With PBEsol, we obtain for Ta2Re4Mo (space group No. 12) a bulk elastic modulus of 318 GPa.
Calculations on In5AlN4P2 (space group No. 156) (+2% strain applied along the [11-20] axis) with r²SCAN yield a cell volume per atom of 18 Å³/atom.
With rVV10, we obtain for V2Sn3Te10 (space group C2/m) an electronic density of states near the Fermi level (within about 0.4 eV) of 0.771 states/eV per atom, a spin polarisation near the Fermi level of 20.72 % and a largest atomic spin magnetic moment of 1.290 μB.
With rev-vdW-DF2, we obtain for YRuZn4 (space group No. 216) an electronic density of states near the Fermi level (within about 0.2 eV) of 0.607 states/eV per atom.
With LDA, we obtain for MnRhCoGe (space group No. 216) (+1% strain applied along the [111] axis) a magnetic moment per atom of 1.2 μB per atom. Experimentally, MnRhCoGe (LiMgPdSn-type (Y-type) cubic Heusler, F-43m) has a saturation moment per atom of 1.225 μB (5 K, vibrating sample magnetometry up to 50 kOe).
With PBEsol, we obtain for Ca2Ru3O8 (space group No. 12) a bulk elastic modulus of 147 GPa.
With HSE06, we obtain for CrSe (space group No. 119) a largest atomic spin magnetic moment of 3.598 μB. In experiments on CrSe (phase not stated), the ordered moment is 2.9 μB (for Cr, in the basal plane, only the component perpendicular to c; non-collinear umbrella structure, total moment is larger, neutron diffraction).
Calculations on Cs2PF6 (space group No. 225) with r²SCAN yield a formation energy of -2.7 eV/atom.